Computed values

[HSE] Ta2 W1, film with its surfaces parallel to the (110) planes, parent-cubic {611} orientation, thickness of about 9 Å, with replacement of the outermost tungsten by molybdenum: work function = 3.53 eV
[MACE-MPA-0 (machine-learned potential)] LaYbO3 (Pnma), neutral Li interstitial, 40-atom cell, from the pure elements: formation energy = -2.95 eV
[MS0] C7 Hf1 Nb2 Ta4 (#12), neutral V_C (next to 2 Hf, 1 Nb and 3 Ta), 28-atom simulation cell: density of states within about 0.4 eV of the Fermi level = 0.320 states/eV per atom
[rVV10] ordered Hf₀.₅Zr₀.₅SeTe (#6), neutral V_Te (site 1 of 4), relative to the pure elements, supercell of 24 atoms: formation energy = 2.96 eV
[AM05] Cu1 In1 Ni2 (#63) (remark: doubtful: it includes the strain energy of another functional's geometry): energy of mixing from Cu3In and Ni3In in the P63/mmc structure = -27.72 meV/atom
[r²SCAN-L] N3 Ta2 W1 (#143), Hf_W, substitution level 1/6: density of states within about 0.4 eV of the Fermi level = 0.326 states/eV per atom
[SG4] Ir1 O1 Sc3 (#167), (101̄0) face, film 7.0 angstroms in thickness: work function = 3.02 eV
[r²SCAN+D3(BJ)-ATM] NbCuSn (Pnma), (010) surface, 5.8 Å film: work function = 4.62 eV
[AM05] InSb-IV (Cmcm), Cu substituting for In (site 2 of 2), 1 in 12: density of states within about 0.4 eV of the Fermi level = 0.388 states/eV per atom
[r²SCAN] kyanite (Al₂SiO₅) (#2), Be_Si (site 1 of 2), substitution level 1/4: substitution energy = 6.22 eV
[r²SCAN] O8 P2 Ru1 Sr1 (#12): formation energy = -2.35 eV/atom
[HSE] chalcopyrite silver selenogallate, Cd_Ag, substitution level 1/8: calculated widest gap near the Fermi level = 1.182 eV, calculated gap between filled and empty levels = 0.000 eV; vs lab value: undoped AgGaSe2 (I-42d): band gap 1.8 eV (powder, optical band gap)
[PBEsol+DMFT] Ag2 F6 Mn1 (#12), O_F (site 2 of 2), 8.33% O doping: largest lasting moment of a d shell in the paramagnet = 2.973 μB, largest instantaneous moment of a d shell = 3.091 μB
[WC] Al5 As3 Ga1 Sb3 (#6), neutral V_Sb (site 3 of 3), relative to the pure elements, supercell of 24 atoms (remark: doubtful: it includes the strain energy of another functional's geometry): formation energy = 3.19 eV
[optB86b-vdW] potassium hafnium fluoride (#189): calculated band gap = 7.10 eV
[r²SCAN] ordered HgS₀.₅Se₀.₅ (#156), neutral V_Hg (next to 1 S and 3 Se), relative to the pure elements, supercell of 36 atoms: formation energy = 2.11 eV
[HSE] Al5 Ba4 Ca1 Sn1 (#187), neutral V_Al (3-fold site), 33-atom simulation cell (remark: doubtful: the average over energy may be far from the value at the Fermi level itself, and can even change the other way): density of states within about 0.4 eV of the Fermi level = 0.250 states/eV per atom
[MACE-MPA-0 (machine-learned potential)] ordered W₀.₈Mo₀.₂Si₂ (#71), neutral V_Si (next to 1 Mo, 5 Si and 4 W), relative to the pure elements, supercell of 30 atoms: formation energy = 2.01 eV
[PET-OMAD-S (machine-learned potential)] Ca6HfSe8 (Fm-3m): formation energy = -1.90 eV/atom
[GGA-PBEsol] Co1 Cr1 Fe1 Ga1 (#216): formation energy = -0.09 eV/atom
[r²SCAN] Pb8Sn2Se6Te3S (Pm) (remark: doubtful: the gap is so narrow that the bands may be inverted): hole mass (harmonic mean over directions) = 0.090 m_e
[rMS-RPBEl] Bi3 Cu1 Ti2 (#115): density of states within about 0.4 eV of the Fermi level = 0.762 states/eV per atom
[GGA-PBEsol] Ga2 Sc5 Si1 (#69), neutral Gaᵢ, relative to the pure elements, supercell of 32 atoms (remark: doubtful: it relaxed to a cell whose proportions differ from the given one's by over 8%): formation energy = 0.78 eV
[r²SCAN] Ba2 Nb1 O6 Ti1 (#123): lattice constant a = 4.054 Å, lattice constant c = 8.097 Å
[HSE] Pd3Se2 (R32), (0001) surface, 10.4 Å film (remark: doubtful: it includes the strain energy of another functional's geometry): surface energy = 1.09 J/m2
[r²SCAN] Bi4SnSiO10 (Cm): mean distance from Si to its 4 nearest neighbours = 1.643 Å, mean distance from Sn to its 4 nearest neighbours = 1.954 Å
[DD-RSH-CAM] ordered In₁.₅Al₀.₅Se₃ (#8), Hg_In (4-fold site), substitution level 1/12: largest spin moment on one atom = 0.186 μB
[r²SCAN+D3(BJ)-ATM] Ga3Al2PAs4 (Cm), (010) surface, 4.0 Å film: ionization energy = 5.70 eV
[r²SCAN] Rh2O3(II)-type diiron trioxide, (100) face, film 6.9 angstroms in thickness: net magnetic moment = 1.88 μB/atom
[HSE] TiPdNiAu, (100) film, about 8 Å thick, with Cd for the outermost Au: calculated band gap = 0.00 eV
[r²SCAN+SOC] Au3 Ca2 Sr1 (#123) (remark: doubtful: it includes the strain energy of another functional's geometry): formation energy = -0.80 eV/atom
[DFT-LDA] Si1 Ta1 Zr1, film with its surfaces parallel to the (001) planes, approximately 7 Å thick, indexed in the ordered unit cell, with Ti on the outermost Zr sites: work function = 4.19 eV